Calculated properties

At the PET-MAD-S 1.6 (machine-learned potential) level, the barium strontium tin telluride BaSrSnTe$_{3}$ in C2 shows a shear modulus (Hill average) of 18.61 GPa, a Young's modulus (Hill average) of 46.57 GPa, a highest zone-centre vibration of the computed cell of 131.0 cm⁻¹, an energy of mixing from Ba2SnTe3 and Sr2SnTe3 in the C2/c structure of 12.77 meV/atom, a Poisson's ratio (Hill average) of 0.251 and a longitudinal speed of sound in a polycrystal of 3.268 km/s.
At the MACE-MPA-0 (machine-learned potential) level, Co$_{7}$Pd$_{3}$ intermetallic in P-6m2 shows a shear modulus (Hill average) of 83.08 GPa, a Young's modulus (Hill average) of 217.0 GPa, an elastic constant C11 of 314.6 GPa, an elastic constant C12 of 147.3 GPa, an elastic constant C13 of 101.8 GPa and an elastic constant C33 of 346.8 GPa.
According to AM05, the silver gold tin antimonide AgAu$_{3}$Sn$_{4}$Sb$_{4}$ in P-43m has a shear modulus (Hill average) of 7.16 GPa, a Young's modulus (Hill average) of 20.80 GPa, a highest zone-centre vibration of the computed cell of 127.2 cm⁻¹, an energy of mixing from AgSnSb and AuSnSb in the F-43m structure of 0.531 meV/atom, a Poisson's ratio (Hill average) of 0.452 and a longitudinal speed of sound in a polycrystal of 3.017 km/s.
At the PET-OMat-S (machine-learned potential) level, ordered Ag$_{2}$GeS$_{2}$Te$_{0.5}$Se$_{0.5}$ in Cm shows a shear modulus (Hill average) of 14.22 GPa, a Young's modulus (Hill average) of 38.76 GPa, a highest zone-centre vibration of the computed cell of 374.5 cm⁻¹, an energy of mixing from Ag2GeS2Se and Ag2GeS2Te in the Cmc21 structure of 2.827 meV/atom, a Poisson's ratio (Hill average) of 0.363 and a longitudinal speed of sound in a polycrystal of 3.623 km/s.
At the r²SCAN level, ordered CsPbI$_{0.5}$Br$_{2.5}$ in Cm shows a shear modulus (Hill average) of 6.99 GPa, a Young's modulus (Hill average) of 18.45 GPa, an energy of mixing from CsPbI3 and CsPbBr3 in the Cmcm structure of 3.008 meV/atom, a Poisson's ratio (Hill average) of 0.321, a longitudinal speed of sound in a polycrystal of 2.308 km/s and a transverse speed of sound in a polycrystal of 1.187 km/s.
At the PBEsol level, lutetium pyrosilicate in P2$_{1}$/c shows a shear modulus (Hill average) of 69.66 GPa, a Young's modulus (Hill average) of 180.6 GPa, a Poisson's ratio (Hill average) of 0.296, a longitudinal speed of sound in a polycrystal of 6.168 km/s and a transverse speed of sound in a polycrystal of 3.319 km/s. As measured, Lu2Si2O7 (beta (type C), C2/m) has a Young's modulus of 198 GPa (ceramic, 300 K, nanoindentation).
At the PET-MAD-S 1.6 (machine-learned potential) level, GaCdAsS in R3m shows a shear modulus (Hill average) of 29.14 GPa, a Young's modulus (Hill average) of 75.36 GPa, an elastic constant C11 of 101.3 GPa, an elastic constant C12 of 38.14 GPa, an elastic constant C13 of 36.42 GPa and an elastic constant C33 of 123.9 GPa.
At the r²SCAN level, CdRbSbBr3Cl3 in P1 shows a shear modulus (Hill average) of 4.71 GPa, a Young's modulus (Hill average) of 12.61 GPa, an energy of mixing from RbCdSbCl6 and RbCdSbBr6 in the P312 structure of -1.022 meV/atom, a Poisson's ratio (Hill average) of 0.338, a longitudinal speed of sound in a polycrystal of 2.344 km/s and a transverse speed of sound in a polycrystal of 1.161 km/s.
According to PET-MAD-S 1.6 (machine-learned potential), La$_{3}$Y$_{2}$Sc$_{4}$Ga$_{6}$ intermetallic in F222 has a shear modulus (Hill average) of 24.28 GPa, a Young's modulus (Hill average) of 64.08 GPa, a highest zone-centre vibration of the computed cell of 231.6 cm⁻¹, an energy of mixing from LaSc2Ga2 and LaY2Ga2 in the I4/mmm structure of 8.108 meV/atom, a Poisson's ratio (Hill average) of 0.320 and a longitudinal speed of sound in a polycrystal of 4.182 km/s.
According to EAM (force field), Co$_{3}$Cu$_{4}$ intermetallic in R3 has a shear modulus (Hill average) of 60.11 GPa, a Young's modulus (Hill average) of 156.3 GPa, an elastic constant C11 of 235.2 GPa, an elastic constant C12 of 89.75 GPa, an elastic constant C13 of 67.83 GPa and an elastic constant C33 of 253.1 GPa.
According to PET-OMAD-S (machine-learned potential), Hf$_{4}$CuZn$_{3}$ intermetallic in P4/mmm has a shear modulus (Hill average) of 37.64 GPa, a Young's modulus (Hill average) of 102.2 GPa, an elastic constant C11 of 141.1 GPa, an elastic constant C12 of 108.8 GPa, an elastic constant C13 of 111.4 GPa and an elastic constant C33 of 135.6 GPa.
At the PET-MAD-S 1.6 (machine-learned potential) level, the scandium copper silicide ScCu$_{2}$Si in Cmcm shows a shear modulus (Hill average) of 65.21 GPa, a Young's modulus (Hill average) of 166.5 GPa, a Poisson's ratio (Hill average) of 0.277, a longitudinal speed of sound in a polycrystal of 6.060 km/s, a transverse speed of sound in a polycrystal of 3.368 km/s and an elastic Debye temperature of 458.5 K.
According to MACE-MPA-0 (machine-learned potential), the niobium chromium nitride Nb$_{4}$CrN$_{5}$ in I4/m has a shear modulus (Hill average) of 45.82 GPa, a Young's modulus (Hill average) of 130.0 GPa, an elastic constant C11 of 346.9 GPa, an elastic constant C12 of 279.9 GPa, an elastic constant C13 of 149.8 GPa and an elastic constant C33 of 542.2 GPa.
According to PET-MAD-S 1.6+D3(BJ) (machine-learned potential), PdRb$_{2}$Br$_{2}$ClI in Amm2 has a shear modulus (Hill average) of 8.54 GPa, a Young's modulus (Hill average) of 21.01 GPa, a highest zone-centre vibration of the computed cell of 268.9 cm⁻¹, an energy of mixing from Rb2PdCl3I and Rb2PdBr3I in the Amm2 structure of 2.927 meV/atom, a Poisson's ratio (Hill average) of 0.230 and a longitudinal speed of sound in a polycrystal of 2.498 km/s.
According to PET-OMAD-S (machine-learned potential), Sc8Au6InSn in C2/m has a shear modulus (Hill average) of 30.54 GPa, a Young's modulus (Hill average) of 82.95 GPa, a highest zone-centre vibration of the computed cell of 240.5 cm⁻¹, an energy of mixing from Sc4Au3In and Sc4Au3Sn in the R-3m structure of -0.807 meV/atom, a Poisson's ratio (Hill average) of 0.358 and a longitudinal speed of sound in a polycrystal of 3.829 km/s.
At the MACE-MPA-0+D3(BJ) (machine-learned potential) level, barium indate in C2/m shows a shear modulus (Hill average) of 37.10 GPa, a Young's modulus (Hill average) of 95.70 GPa, a Poisson's ratio (Hill average) of 0.290, a longitudinal speed of sound in a polycrystal of 4.533 km/s, a transverse speed of sound in a polycrystal of 2.466 km/s and an elastic Debye temperature of 314.5 K.